- TlAuAs2 (P4/mmm): PBE density of states within about 0.2 eV of the Fermi level 0.394 states/eV per atom, mean Fermi velocity 8.152 10⁵ m/s
- trigonal C6 Ta5 Zr1 (P-3m1), -3% biaxial strain in the (0001) plane: PET-OMat-S (machine-learned potential) energy relative to the unstrained cell 36.80 meV/atom, mean in-plane stress, positive in tension -18.01 GPa
- InGaO3 (R-3): LDA volume 11.0 Å³/atom [experimental value: InGaO3 (P63/mmc): volume 11.42 Å³/atom (diffraction)]
- hexagonal In1 S1 (P63/mmc): PBE (remark: doubtful) mean Fermi velocity 6.925 10⁵ m/s
- monoclinic As6 Cr1 Fe2 (P2/m): PBE magnetic moment 0.22 μB/atom
- RuNi3Si4 (Pm): r2SCAN volume 12.3 Å³/atom
- trigonal Al1 Ga2 N3 (P3m1), -1.6% biaxial strain in the (10-10) plane: WC calculated band gap 2.54 eV [experimental value: Al1 Ga2 N3 (alloy, P63mc): band gap 4.09 eV (film, photoluminescence peak)]
- monoclinic Al1 In1 N3 Sc1 (C2/m): PBEsol electron effective mass 0.60 m_e
- rhombohedral Mn2 O7 Sb2 Sr1 (R32): r2SCAN largest spin moment on one atom 3.780 μB
- trigonal Al3 In1 N4 (P3m1): PBEsol hole mass (harmonic mean over directions) 0.704 m_e
- tetragonal Au2 La1 Mn1 (P4/mmm), +2% biaxial strain in the (001) plane: revPBE density of states within about 0.2 eV of the Fermi level 0.707 states/eV per atom, mean Fermi velocity 4.125 10⁵ m/s, spin polarisation near the Fermi level -33.07 %, largest spin moment on one atom 3.934 μB
- rhombohedral Mo6 S8 Sb1 (R-3): GFN1-xTB (tight binding) volume 18.5 Å³/atom
- hexagonal Al3 Hf3 Nb2 (P63/mcm): PET-OMAD-S (machine-learned potential) elastic constant C44 54.65 GPa, Poisson's ratio (Hill average) 0.313, longitudinal speed of sound in a polycrystal 4.553 km/s, transverse speed of sound in a polycrystal 2.376 km/s, elastic Debye temperature 299.4 K
- PdBr2, sheet: PBE work function 5.55 eV
- Ta2TiVC4 (C2/m), +2.4% uniaxial strain along [010]: PBEsol longest distance from Ta to its first shell of neighbours 2.212 Å, mean transverse strain -0.540 %
- trigonal Ag1 Cl6 Cr1 Cs2 (P-3m1): PBE hole mass (harmonic mean over directions) 3.457 m_e, shear modulus (Hill average) 4.17 GPa, Young's modulus (Hill average) 10.88 GPa, elastic constant C11 19.74 GPa, elastic constant C12 6.42 GPa, elastic constant C13 1.40 GPa
- tetragonal Cl1 O2 W1 (P4/mmm), +1.6% biaxial strain in the (001) plane: LDA mean Fermi velocity 6.540 10⁵ m/s, energy relative to the unstrained cell 14.66 meV/atom, mean in-plane stress, positive in tension 8.564 GPa
- SnGe (P63/mmc): LDA (remark: doubtful: it relaxed to a cell whose proportions differ from the given one's by over 8%) density of states within about 0.2 eV of the Fermi level 0.529 states/eV per atom, mean Fermi velocity 10.62 10⁵ m/s, energy relative to the P-3m1 structure 29.56 meV/atom
- monoclinic Cd3 Mg1 O6 Zn2 (Cm): PBE+D3(BJ) calculated smallest direct gap 0.371 eV
- cubic C3 Ge1 Sn4 (P-43m): PBE (remark: doubtful: it includes the strain energy of another functional's geometry) formation energy 0.79 eV/atom
- monoclinic Fe2 Ni2 Pt1 (Cm): PBEsol formation energy -0.06 eV/atom
- orthorhombic C2 V1 W1 (Pmm2), -3% biaxial strain in the (001) plane: SCAN calculated band gap 0.00 eV
- Pb2Ta2O7 (Fd-3m), on the lattice of Cd2Ta2O7: PBE calculated smallest direct gap 1.554 eV
- β-NaS: LDA calculated band gap 1.10 eV